GdGa₃O₆ [Cm]; GGA-PBE; volume per atom 12.6 A^3/atom
SnPbSSe [Pm], ε_[010] = -0.75%, uniaxial; rev-vdW-DF2; volume per atom 26.8 A^3/atom
rhombohedral Sb₂Se₃; DFT-LDA; volume per atom 25.6 A^3/atom [lab value: Sb2Se3 (Pnma): volume = 27.09 Å³/atom (diffraction)]
Cu₂TlTe₂ [I4/mmm], 1 GPa; GGA-PBE; volume per atom 24.7 A^3/atom
Mg₆CdSn [P4/mmm]; SevenNet-0 (machine-learned potential); volume per atom 22.5 A^3/atom
NaAsSe2 [R-3m]; r2SCAN meta-GGA; volume per atom 23.1 A^3/atom [lab value: NaAsSe2 (Pc): volume = 25.47 Å³/atom (100 K, diffraction)]
TiV2WN4 [Pmm2]; PET-OMat-S (machine-learned potential); volume per atom 9.3 A^3/atom
InGaAsSb [R3m], ε_[11-20] = +1.5%, uniaxial; DFT-LDA; volume per atom 27.9 A^3/atom
RuCo [C2/m], ε_[010] = +1.5%, uniaxial; MACE-MPA-0 (machine-learned potential); volume per atom 12.4 A^3/atom
ordered Ge₀.₅Si₀.₅O₂ [P2₁/c]; r2SCAN meta-GGA; volume per atom 8.5 A^3/atom
MnVP₂ [Pmn2₁], ε_[100] = -1%, uniaxial; AM05; volume per atom 11.9 A^3/atom
TaNbO₅ [Pmc2₁], ε_[010] = +0.75%, uniaxial; PET-OMAD-S (machine-learned potential); volume per atom 17.6 A^3/atom
Pt2Ni2GeSi3 [Pm]; GGA-PBEsol; volume per atom 13.7 A^3/atom
Cs₂CuAsBr₆ [P4/mmm]; PET-OMat-S (machine-learned potential); volume per atom 32.3 A^3/atom
EuPd₂Ge₂ [P4/nmm], 12 GPa; GGA-PBE; volume per atom 17.7 A^3/atom
Lu2TaNbO8 [Immm]; PET-OMAD-S (machine-learned potential); volume per atom 12.9 A^3/atom
ZnGa2S4 [Ama2]; PBE+D4; volume per atom 20.5 A^3/atom
GaAlNP [P3m1], ε_[11-20] = -2.4%, uniaxial; GGA-PBE; volume per atom 15.9 A^3/atom
TiTa₅C₆ [P-3m1]; PET-OMAD-S (machine-learned potential); volume per atom 10.8 A^3/atom
In₂Ga₂P₃Sb [Amm2]; r2SCAN meta-GGA; volume per atom 25.0 A^3/atom
cubic ZnS; GGA-PBE; volume per atom 20.5 A^3/atom [lab value: volume = 19.09 Å³/atom (diffraction)]
half-Heusler MgCuBi, under biaxial strain of +0.75% in the (110) plane; PET-OMAD-S (machine-learned potential); volume per atom 21.4 A^3/atom
PtNi3 [C2/m], +1% uniaxial strain along [001]; PET-OMat-S (machine-learned potential); volume per atom 12.2 A^3/atom
C [Fd-3m]; PBE+D4; volume per atom 5.6 A^3/atom [lab value: volume = 5.67 Å³/atom (diffraction)]